Calculated properties

Formula	Symmetry	Case	Method	Remark	Incompressibility [GPa]	experiment
AuSbSn2	P-3m1	-	PET-OMat-S (machine-learned potential)	-	39	-
ordered SnCd0.5Zn0.5O2	P4/mmm, tetragonal	-	DFT-PBEsol	-	125	-
Heusler SnRh2Mn	Fm-3m, cubic	-	DFT-PBE	-	172	-
ordered Mg0.5Cd0.5MnO2	Pm, monoclinic	-	MACE-MPA-0 (machine-learned potential)	-	94	-
GaSb	F-43m	on the lattice of InSb	PET-OMat-S (machine-learned potential)	-	16	unstrained GaSb (zincblende, F-43m): bulk modulus = 57.8 GPa
PbSrHf2O6	Fm-3m	-	DFT-PBEsol	-	182	-
ordered Sn0.25Si0.5Ge0.25S2	P2, monoclinic	-	MACE-MPA-0 (machine-learned potential)	doubtful: it relaxed to a cell whose proportions differ from the given one's by over 8%	7	-
Y4PSe3	Pm-3m	-	PET-MAD-S 1.6 (machine-learned potential)	-	74	-
AlGaInSb3	P3m1, trigonal	-	DFT-PBEsol	-	49	-
In3P2Sb	P3m1, trigonal	-	DFT (LDA)	-	60	-
W (wolfram)	Im-3m, cubic	-	r²SCAN+rVV10	-	327	bulk modulus = 300 GPa (bcc, single crystal, 298 K, derived from measured single-crystal elastic constants)
MgB2 (magnesium diboride)	P6/mmm, hexagonal	on the lattice of HoB2	MACE-MPA-0 (machine-learned potential)	-	73	unstrained MgB2 (hexagonal MgB2 (AlB2 type), P6/mmm): bulk modulus = 155 GPa (powder, 300 K, synchrotron x-ray diffraction in diamond anvil cell)
SnSi11	P-4m2	-	GFN1-xTB (tight binding)	-	82	-
In4Pd	C2/m, monoclinic	-	PET-OMat-S (machine-learned potential)	-	35	-
Li2MoO4 (dilithium molybdate)	Fd-3m, cubic	-	DFT-PBE	-	65	-
ordered Mg0.5Zn0.5Al2Te4	F-43m, cubic	-	DFT-PBEsol	-	52	-
Pb3Si	P-4m2, tetragonal	-	DFT (LDA)	-	42	-
ordered Ta0.5Nb0.5C	P-6m2, hexagonal	-	DFT-PBE	-	247	-
MgSiTa2O8	P2	-	MACE-MPA-0 (machine-learned potential)	-	186	-
Ni (nickel)	Fm-3m, cubic	-	EAM (force field)	-	181	bulk modulus = 177.3 GPa (fcc)
luzonite-type Al0.25Ga0.75As	-	-	MACE-MPA-0 (machine-learned potential)	-	69	-
ScGa3O6	R3, rhombohedral	-	GFN1-xTB (tight binding)	-	127	-
NiPtCo2	Cmmm, orthorhombic	-	PET-OMat-S (machine-learned potential)	-	178	-
YGa3N4	P-43m, cubic	on the lattice of Ga3InN4	GFN1-xTB (tight binding)	-	45	-